First-principles data

[an optimally tuned hybrid with spin-orbit coupling] tetragonal Sr2ZrO4 (P42/ncm): calculated band gap = 5.7 eV
[DFT (r2SCAN)] orthorhombic PrPt (Cmcm) (remark: 4f moments left out): magnetic moment per atom = 0.0 μB per atom
[DFT (r2SCAN)] cubic Ta5Re3 (Im-3m), (211) facet: surface energy = 3.5 J m⁻²
[DFT (r2SCAN)] C4N6 (Cmce): D_calc = 1.49 g cm⁻³, E_hull (compound itself excluded from the hull) = 716 meV/atom, cohesive energy (E_coh) = 5.21 eV atom⁻¹
[DFT (r2SCAN)] orthorhombic Y2Co5B4 (Fmmm): D_calc = 6.96 g cm⁻³, E_hull (compound itself excluded from the hull) = 24 meV/atom, cohesive energy (E_coh) = 5.60 eV atom⁻¹, electronic density of states at the Fermi level N(E_F) = 0.29 per eV per atom
[r2SCAN+rVV10] tetragonal CuBCl4 (P-42c): formation energy from the elements = -1.0 eV atom⁻¹
[r2SCAN+U] orthorhombic TiSnO4 (Cmmm): lattice thermal conductivity along the a axis at 300 K from the Boltzmann transport equation with r2SCAN+U = 8.27 W/m-K, r2SCAN+U phonon thermal conductivity in the b direction at 300 K from the Boltzmann transport equation = 3.96 W/m-K, r²SCAN+U Boltzmann transport lattice thermal conductivity κ_lat along [001] at 300 K = 15.30 W/m-K, largest principal value of the r2SCAN+U BTE lattice thermal conductivity tensor at 300 K = 15.30 W/m-K, r2SCAN+U BTE phonon MFP at 50% thermal conductivity accumulation at 300 K = 11.2 nm, average lattice thermal conductivity of the isotopically pure crystal at 300 K (BTE, r2SCAN+U) = 9.29 W/m-K
[r2SCAN+U with independent particles and r2SCAN+U's gap] monoclinic CuV5O12 (C2/m): electronic contribution to the relative permittivity at the independent-particle level = 8.27, α(589 nm) = 10.52 per μm, photovoltaic efficiency limit for an absorber thickness of 30 nm = 1.75 %
[HSE06+D3] orthorhombic silicon disulfide, temperature: 300: BTE-calculated κ_latt in the direction of easiest heat flow at 300 K (DFT-HSE06) = 37.93 W/m-K, directionally averaged lattice thermal conductivity κ_L of the isotopically pure crystal at 300 K from the HSE06 phonon BTE = 13.91 W/m-K, four-phonon scattering fraction for heat-carrying phonons at 300 K (BTE, HSE06) = 18.4 %, HSE06 BTE mean free path Λ_50 at 50% thermal conductivity accumulation at 300 K = 31.3 nm, κ_L along a at 300 K (HSE06, BTE) = 1.55 W/m-K, κ_lat along the b axis at 300 K from the phonon Boltzmann equation in HSE06 = 1.45 W/m-K
[hybrid DFT (HSE06)] tetragonal CdBe4Te5 (I-4m2), temperature: 300: HSE06 κ_ph(300 K) along the crystallographic c axis from the Peierls–Boltzmann equation = 6.00 W/m-K
[DFT (r2SCAN)] orthorhombic Sc2ZrO5 (Cmcm), (011) facet: surface energy = 1.1 J m⁻²
[r2SCAN+U] monoclinic Li4Ti5V3O16 (P2/m): bulk modulus = 130 GPa
[DFT (r2SCAN)] Ta2O5 (C2): clamped-ion permittivity ε_∞ computed with the r2SCAN functional = 5.49 [measured: Ta2O5 (phase not stated): electronic permittivity 4.84 (from refractive index squared)]
[DFT (r2SCAN)] tetragonal ScHfRh2 (I4/mmm), (213) facet: surface energy = 1.7 J m⁻²
[DFT (r2SCAN)] tetragonal UIr2Ge2 (P4/nmm), (102) facet: surface energy = 1.4 J m⁻²
[DFT (r2SCAN)] Sr2NbO4 (I4/mmm): D_calc = 5.40 g cm⁻³, E_hull (compound itself excluded from the hull) = 28 meV/atom, cohesive energy (E_coh) = 6.10 eV atom⁻¹, electronic density of states at the Fermi level N(E_F) = 0.24 per eV per atom
[DFT (r2SCAN)] rhombohedral Sr3Lu4O9 (R32): D_calc = 7.50 g cm⁻³, E_hull (compound itself excluded from the hull) = 68 meV/atom, cohesive energy (E_coh) = 6.50 eV atom⁻¹
[DFT (r2SCAN)] hexagonal InZr4N3 (P63/mmc), (10-12) facet: E_vac − E_F = 3.1 eV
[DFT (r2SCAN)] RbZnAuS2 (Cccm): atomic volume = 25 Å3/atom
[r2SCAN+rVV10] triclinic P (phosphorus) (P-1), (1-20) facet: surface energy = 0.1 J m⁻²
[DFT (r2SCAN)] nine-layer rhombohedral barium ruthenate (remark: the magnetic order is undecided): largest atomic magnetic moment = 0.87 Bohr magnetons, μ_0M = 0.11 T, modulus of the electron spin polarization P(E_F) = 93 % [measured: BaRuO3 (3C cubic perovskite, Pm-3m): saturation moment per atom 0.16 μB]
[DFT (r2SCAN)] monoclinic V2WO8 (Cm), (010) facet: ionization potential = 7.2 eV
[PBE0] hexagonal K3ScSi2O7 (P63/mmc) (remark: without LO-TO splitting): top zone-centre optical mode = 1091 1/cm
[DFT (r2SCAN)] monoclinic HgGa2Se3 (C2/m): magnetic moment per atom = 0.0 μB per atom